TiSiC2 (R3m, #160) was studied in DFT (r2SCAN), where its V/N equals 11.7 Å^3/atom.
CdZn3SeS2Te (Cm, #8) was studied in hybrid DFT (HSE06), where its calculated band gap Eg equals 1.27 eV.
SrMg2Cu2 (I4/mmm) was studied in hybrid DFT (HSE06), where its elastic constant C33 equals 54.40 GPa, its elastic constant C44 equals 20.49 GPa, its ν_VRH equals 0.390, its polycrystalline longitudinal sound velocity equals 3.740 km/s, its vt (polycrystal) equals 1.590 km/s and its Debye temperature from elastic constants equals 188.5 K.
Within EAM (force field), MgZr3Ti2 (P4/mmm, #123) is found to have an elastic constant C44 of 54.33 GPa, a ν_VRH of 0.353, a polycrystalline longitudinal sound velocity of 5.315 km/s, a vt (polycrystal) of 2.536 km/s and a Debye temperature from elastic constants of 308.5 K.
Sr3NbSn2O9 (P-3m1, #164) was studied in r2SCAN-L (remark: doubtful: a missing or small moment may come from starting with too little spin, or none), where its calculated band gap Eg equals 0.00 eV.
Within vdW-DF3-opt2, In2ZrN2 (R-3m, #166) is found to have a CBM effective mass of 1.94 m0.
Within optB88-vdW, YAg (Cmcm, #63) (remark: without LO-TO splitting) is found to have a highest optical phonon frequency at Γ of 148 1/cm.
Within MGGAC, AgIrS2 (R-3m, #166) is found to have a mh* (harmonic average over directions) of 0.776 m0.
Within DFT (r2SCAN), Zn4Si (I4/m, #87) (lattice parameters set to Al4Si values) is found to have a DOS within ~0.2 eV of EF of 0.291 states/eV per atom, a Drude ħω_p (rms average over x, y and z) of 9.915 eV, an ab-plane unscreened plasma frequency of 9.918 eV, a Drude plasma energy ħω_p along the c axis of 9.909 eV, an orientationally averaged ρλ figure of merit of 7.354 10⁻¹⁶ Ω m² and a ρλ perpendicular to the c-axis of 7.258 10⁻¹⁶ Ω m².
TaNbCo6Al4 (I4/mmm, #139) was studied in DFT-PBEsol, where its DOS within ~0.4 eV of EF equals 0.588 states/eV per atom.
SrAg5 (P6/mmm, #191) was studied in DFT (LDA) (remark: without LO-TO splitting), where its highest optical phonon frequency at Γ equals 230 1/cm.
VPd3 (Pm-3m) (+2.25% uniaxial strain along [111]) was studied in WC (remark: not the ground state; doubtful), where its net magnetization equals 0.31 μB/atom.
Within DD-r2SCANH, Ba2CaWO6 (C2/m, #12) (uniaxially strained by +2% along [001], zero transverse strain) is found to have a calculated direct band gap of 5.274 eV. Experiment gives unstrained Ba2CaWO6 (I4/m) a band gap of 3.6 eV (powder, diffuse reflectance).
Within LAK, IrPTe (P213, #198) is found to have a formation energy from the elements of -0.52 eV per atom.
Hf4NiCu (P4/mmm, #123) was studied in TPSS, where its DOS within ~0.2 eV of EF equals 0.647 states/eV per atom.
LiNa2BiCl6 (R3, #146) was studied in DFT (r2SCAN) (remark: doubtful), where its mh* (harmonic average over directions) equals 3.396 m0.
Within PET-OMAD-S (machine-learned potential), ordered BeS0.5Se0.5 (I-42d, #122) (remark: without LO-TO splitting) is found to have a highest optical phonon frequency at Γ of 625 1/cm.
WRu5 (P-62m, #189) was studied in TM, where its V/N equals 13.9 Å^3/atom.
Within DFT (r2SCAN), FeN4 (P-1, #2) ((001) biaxial strain, ε = -1%) is found to have a DOS within ~0.2 eV of EF of 0.168 states/eV per atom, a highest spin moment of any atom of 0.000 μ_B, an energy relative to the unstrained structure of 3.052 meV atom⁻¹ and a mean biaxial stress (tension positive) of -6.662 GPa.
Within SevenNet-0 (machine-learned potential), BaVNiP2 (I-4m2) (-0.8% biaxial strain in the (110) plane) (remark: without LO-TO splitting) is found to have a highest optical phonon frequency at Γ of 325 1/cm.
Fe5NiGa2 (I4/mmm, #139) ((100) biaxial strain, ε = -3%) was studied in PBEsol+DMFT, where its maximum long-time d-shell magnetic moment in the paramagnetic phase equals 1.743 μ_B and its maximum instantaneous local moment of a d shell equals 2.298 μ_B.
Within DFT (r2SCAN), TaPt2 (Immm) is found to have a minimum optical phonon frequency ω_min at the Γ point (imaginary modes negative) of 107.5 1/cm.
Hf2InC (R3m, #160) was studied in DFT (r2SCAN), where its phonon-limited basal-plane resistivity at 300 K equals 8.736 μΩ-cm, its phonon-limited electrical resistivity ρc at 300 K equals 87.77 μΩ-cm, its total EPC strength λ equals 0.157 and its electron mean free path at 300 K equals 19.88 nm. In experiments on Hf2InC (P63/mmc), the resistivity is 20 μΩ cm (polycrystal, 295 K) and the resistivity is 19 μΩ cm (300 K).
Mg2CdS3 (Cc, #9) (lattice parameters set to Mg2ZnS3 values) was studied in SCAN+rVV10, where its calculated band gap Eg equals 3.36 eV.